| Compound | Symmetry | System | experiment | Functional | Remark | Result |
|---|---|---|---|---|---|---|
| Ca2Ge4Se3S3 | P2/m | - | - | SevenNet-l3i5 (machine-learned potential) | - | lowest q = 0 optical phonon frequency ν_opt (minus sign if imaginary) -96.76 cm⁻¹ |
| C18H12Br4 | P-1 | at 2 GPa | - | HSE06+D3(BJ) | - | calculated min. direct gap 1.842 eV |
| CV₂ | P3̄m1 | +2.4% uniaxial deformation along [0001] | unstrained VC0.5 (alloy, orthorhombic, Pbcn): band gap 0 eV (a metal, no gap) | GW (G0W0 from PBEsol) | - | calculated band gap Eg 0.00 eV |
| MnNi₅ | P6̄2m | -0.75% equibiaxial strain in (0001) | - | PBEsol | - | (0001) out-of-plane strain 0.440 % |
| CaPdCuGa₂ | I4̄m2 | 2.5 GPa | - | r2SCAN | - | density 6.491 g/cm3; average nearest-neighbor distance 2.612 angstrom; minimum first-shell distance around Pd 2.455 angstrom; maximum distance from Pd to its first-shell neighbors 2.455 angstrom; ΔV/V -3.123 % |
| TaAu₅ | P4/mmm | +0.75% uniaxial deformation along [100] | - | PET-OMat-S (machine-learned potential) | - | total energy per atom referenced to zero strain 0.246 meV/atom; σ_uniaxial (tensile > 0) 0.538 GPa |
| Ir₅Co₂SiGe₃ | P3m1 | - | - | PBEsol | - | calculated band gap Eg 0.00 eV |
| GeAs₄STe₆ | P3̄m1 | - | - | r2SCAN+rVV10 | - | volume 26.8 Å3/atom |
| GeO₂ | C2/m | +0.5% uniaxial deformation along [001] | - | PBEsol | - | average electron effective mass 0.54 m0 |
| LuNi₂Si₃ | I4/mmm | - | - | r2SCAN | - | volume 14.6 Å3/atom |
| CoAg₂Cu₃Sn₆ | P3m1 | - | - | PBEsol | - | average DOS within approximately ±0.4 eV of the Fermi level 0.433 states/eV per atom |
| ordered CdS₀.₅Se₀.₂₅Te₀.₂₅ | Pmm2 | - | - | PBEsol | - | volume 27.9 Å3/atom |
| WTiIr2O8 | Cmm2 | -0.5% biaxial strain in the (100) plane | - | PBEsol | - | volume 10.8 Å3/atom |
| Zr₂Ag₂In₃Sn | Fmmm | - | - | rMS-RPBEl | - | average DOS within approximately ±0.2 eV of the Fermi level 0.353 states/eV per atom |
| AgInSn | F4̄3m | - | - | rSCAN | - | calculated band gap Eg 0.00 eV |
| Cs₂AgSbF₆ | Fm3̄m | - | - | TASK | - | strong-absorption edge at α = 10 × 10⁴ cm⁻¹ 4.383 eV; reflectance R at λ = 589 nm 5.536 %; refractive index at 589 nm 1.615; extinction coefficient κ (λ = 589 nm) 0.000; refractive index at 193 nm 1.102; extinction coefficient κ (λ = 193 nm) 0.417 |
| Fe4Ir | I4/m | +2.4% biaxial strain in the (100) plane, other dimensions held | - | PBEsol | - | net magnetization 2.16 μB per atom |
| Hf2ZrSn2S10 | P-3m1 | - | - | r2SCAN | - | direction-averaged hole mass mh (harmonic mean) 1.132 m0 |
| InSnCrCl6 | P3 | +3% shear strain between [1-100] and [11-20] | - | rVV10 | doubtful | direction-averaged hole mass mh (harmonic mean) 2.136 m0 |
| CsVCl₆ | F4̄3m | - | - | SevenNet-0 (machine-learned potential) | - | ΔEf -1.39 eV atom⁻¹ |
| HfZrMoSe₆ | R3 | - | - | LDA | - | net magnetization 0.00 μB per atom |
| Cs6TeSO8F2 | F-43m | +3% biaxial strain in the (111) plane, other dimensions held | - | HSE06 | - | calculated min. direct gap 4.024 eV; total energy per atom referenced to zero strain 5.643 meV/atom; direction-averaged in-plane stress σip (positive for tension) 1.286 GPa |
| C10H18 | P21/c | at 1 GPa | C10H18 (P21/c) at ambient pressure: volume 8.67 Å³/atom (150 K, diffraction) | HSE06+D3 | - | volume 6.9 Å3/atom |
| K2TeBr4I2 | C2/m | -3% biaxial strain in the (010) plane, other dimensions held | - | HSE06 | - | average electron effective mass 0.53 m0 |